Calculations on CdBi3N (Pm-3m) with GGA-PBEsol yield a calculated band-gap energy of 0.0 eV.

As measured, In0.5Ga0.5N (alloy, wurtzite, P63mc) has a band gap of 1.75 eV (film, 295 K, optical absorption). Calculations on InGaN$_2$ (R3m) (biaxially strained by +1% in the (0001) plane) with GGA-PBEsol yield a calculated band-gap energy of 0.2 eV.

Calculations on CaMg3Se4 (Cm) (-2.4% uniaxial strain along [010]) with GGA-PBEsol yield a calculated band-gap energy of 2.4 eV.

With HSE, we obtain for Zn$_2$GaNO$_2$ (Cmc2$_1$) a calculated band-gap energy of 2.6 eV.

With vdW-DF-cx, we obtain for CsKLa$_2$O$_4$ (P$\bar{6}$m2) a calculated band-gap energy of 3.2 eV.

With r²SCAN, we obtain for antifluorite dimagnesium carbide (biaxially strained by -1.5% in the (001) plane) a calculated band-gap energy of 1.1 eV.

With HSE03, we obtain for Ti$_2$CuAg$_3$ (P$\bar{6}$m2) a calculated band-gap energy of 0.0 eV.

Calculations on AuInTe$_2$ (P1) (biaxially strained by +1.6% in the (001) plane) with DFT-LDA yield a calculated band-gap energy of 0.4 eV.

Calculations on Cs$_2$KLa$_3$TeSe$_5$ (Cm) with HISS+SOC yield a calculated band-gap energy of 2.9 eV.

With DFT-LDA, we obtain for TiPt2Ni (P4/mmm) (on the lattice of ZrPt2Ni) a calculated band-gap energy of 0.0 eV.

With r²SCAN-L, we obtain for CdHgZn3Te5 (R3m) a calculated band-gap energy of 0.7 eV.

Calculations on NaH$_2$N (C2) with v2-sregTM yield a calculated band-gap energy of 2.0 eV.

Calculations on CoGe$_2$Al$_6$ (P$\bar{6}$2m) with BEEF-vdW yield a calculated band-gap energy of 0.0 eV.

Calculations on B2Al2P3As (P3m1) with LDA (VWN) yield a calculated band-gap energy of 0.5 eV.

Calculations on Ag$_2$HgGeSe$_2$Te$_2$ (Fmm2) (+3% [100] uniaxial strain) with HSE yield a calculated band-gap energy of 0.5 eV.

With HSE, we obtain for TiZnBi (I4/mmm) (under +5.4% shear between [110] and [001]) a calculated band-gap energy of 0.0 eV.

Calculations on WMoAl$_2$ (Pm) with PBEsol+DMFT yield a calculated band-gap energy of 0.0 eV.

With r²SCAN, we obtain for TiNiCuIn (F$\bar{4}$3m) a calculated band-gap energy of 0.0 eV.

With GGA-PBEsol, we obtain for TiMoCN (P4mm) (cell parameters taken from TiNbCN) a calculated band-gap energy of 0.0 eV.

In the lab, Mg2GeO4 (spinel, Fd-3m) shows an optical gap of 5.1 eV (film, spectroscopic ellipsometry). With sX-LDA, we obtain for magnesium orthogermanate (Fddd) a calculated band-gap energy of 4.7 eV.

Calculations on PbCdSn$_2$Sb$_4$ (I$\bar{4}$) (biaxially strained by +1.6% in the (001) plane, cell otherwise fixed) with r²SCAN yield a calculated band-gap energy of 0.0 eV.

With HSE, we obtain for RbCl$_2$F (P4/mmm) a calculated band-gap energy of 3.9 eV.

When Cr3Si (A15, Pm-3n) is measured, the band gap is 0 eV (metallic, no gap). Calculations on trichromium silicide (Fm$\bar{3}$m) with PBEsol+DMFT yield a calculated band-gap energy of 0.0 eV.

Calculations on Zn$_6$TeS$_4$Se (Cm) with r²SCAN yield a calculated band-gap energy of 2.3 eV.